At the HSE06@PBE level, GaAl2P3 (Cc) (+3.6% biaxial strain in the (010) plane, other dimensions held) shows a calculated minimum vertical band gap of 2.559 eV.
According to PBE+D3(BJ), LaBaAgTeO6 (F-43m, cubic) has a calculated minimum vertical band gap of 0.381 eV.
According to PBE0@PBE, ZnSiN2 (P3m1, trigonal) ([11-20]–[1-100] shear strain: +1.5%) has a calculated minimum vertical band gap of 2.690 eV.
According to HSE06@PBE, GeSi4C5 (Cm, monoclinic) (-1.5% axial strain in the [010] direction) has a calculated minimum vertical band gap of 2.849 eV.
According to r2SCAN meta-GGA, Sn2In2O7 (Fd-3m, cubic) (pressurized to 6 GPa) has a calculated minimum vertical band gap of 1.266 eV.
According to HSE06 hybrid DFT, CsPbBr2Cl (P4/mmm) has a calculated minimum vertical band gap of 1.917 eV. Experiment gives CsPbBr2Cl (alloy, Pnma) a band gap of 2.59 eV.
At the PBE0 level, AlInPAs (Pmm2, orthorhombic) ([100]–[001] shear strain: +4.5%) shows a calculated minimum vertical band gap of 2.461 eV.
According to HSE06 hybrid DFT, Zn2SSe (P3m1, trigonal) (+3% equibiaxial strain in (0001)) has a calculated minimum vertical band gap of 2.350 eV.
At the HSEsol level, MgGeN2 (R3m, rhombohedral) shows a calculated minimum vertical band gap of 1.403 eV. When MgGeN2 (Pna21) is measured, the band gap is 4.28 eV (film, optical transmittance).
According to HSE06@PBE, CdZnSn2O6 (R3) has a calculated minimum vertical band gap of 3.008 eV.
According to GW (G0W0@PBE), NaKCl2 (P-3m1, trigonal) (+0.75% equibiaxial strain in (0001)) has a calculated minimum vertical band gap of 7.800 eV.
At the GW (G0W0@PBE) level, Si5Ge3 (P-43m, cubic) (pressurized to 1.5 GPa) shows a calculated minimum vertical band gap of 0.882 eV.
According to r2SCAN+rVV10, tetragonal ZrO2 has a calculated minimum vertical band gap of 4.704 eV. Experimentally, ZrO2 (tetragonal, P42/nmc) has a smallest direct gap of 5.87 eV (film, nanostructure, 5 nm layers in Al2O3 nanolaminate, Al2O3 absorption subtracted, optical transmission and reflection).
According to vdW-DF2, ferroelectric TaLiO3 (-2% axial strain in the [11-20] direction) has a calculated minimum vertical band gap of 3.714 eV. Experiment gives unstrained TaLiO3 (R3c) a smallest direct gap of 4.9 eV (298 K).
According to r2SCAN meta-GGA, a sheet of Bi4S3Te3 has a calculated minimum vertical band gap of 1.018 eV.
At the r2SCAN0 level, GaAlPBi (Pmm2, orthorhombic) shows a calculated minimum vertical band gap of 0.958 eV.
According to PBE0@PBE, chalcopyrite SnBeAs2 (I-42d, tetragonal) (uniaxial ε_[110] = +1%, ε_⊥ = 0) has a calculated minimum vertical band gap of 1.949 eV.
At the DFT (PBEsol) level, In2Ga3AlP6 (Cm) shows a calculated minimum vertical band gap of 1.183 eV.
At the PBE0@PBE level, HfZn2SiO6 (R3, rhombohedral) shows a calculated minimum vertical band gap of 6.316 eV.
At the DFT (PBE) level, Al2InSb3 (P3m1, trigonal) shows a calculated minimum vertical band gap of 0.499 eV.
At the GW (G0W0@PBE) level, cubic perovskite SnPbO3 shows a calculated minimum vertical band gap of 3.915 eV. Measurements on SnPbO3 (Fd-3m) find a band gap of 2.8 eV (powder, UV-vis diffuse reflectance).
According to DFT (PBE), alpha-GaPO4 (P3121) (+1.5% biaxial strain in the (0001) plane) has a calculated minimum vertical band gap of 4.474 eV. Measurements on unstrained GaPO4 (P3121) find a band gap of 7.1 eV.
At the r2SCAN+rVV10 level, Ga3InSe3S (P3m1, trigonal) shows a calculated minimum vertical band gap of 0.957 eV.
At the HSE06@PBE level, Au2In2O3S3 (C2, monoclinic) shows a calculated minimum vertical band gap of 1.595 eV.
According to DFT (PBEsol), ScYO3 (R-3c, rhombohedral) has a calculated minimum vertical band gap of 3.776 eV.
According to HSE06 hybrid DFT, InAlCdO4 (R3m) (on the lattice of InAlZnO4) has a calculated minimum vertical band gap of 3.109 eV.
According to rSCAN, VInC2 (R3m, rhombohedral) (+4.5% equibiaxial strain in (11-20)) has a calculated minimum vertical band gap of 1.110 eV.
According to HSE06@PBE, Li2S (Fm-3m, cubic) (keeping the Li2Se lattice) has a calculated minimum vertical band gap of 4.608 eV.
According to HSE06 hybrid DFT, a 2D sheet of Bi2SnTe4 has a calculated minimum vertical band gap of 1.249 eV.
According to HSE06@PBE, Cs2AgYCl6 (Fm-3m) (+2% biaxial strain in the (001) plane, other dimensions held) has a calculated minimum vertical band gap of 5.861 eV.
According to r2SCAN meta-GGA, ZrNCl (R-3m, rhombohedral) (-1.5% equibiaxial strain in (0001)) has a calculated minimum vertical band gap of 2.591 eV. As measured, unstrained ZrNCl (R-3m) has a smallest direct gap of 3.4 eV (at an unstated temperature, by optical absorption).
At the HSE06 hybrid DFT level, greenockite (CdS) (+1.6% biaxial strain in (0001), no Poisson relaxation) shows a calculated minimum vertical band gap of 1.850 eV. In experiments on unstrained CdS (P63mc), the band gap is 2.4 eV (bulk).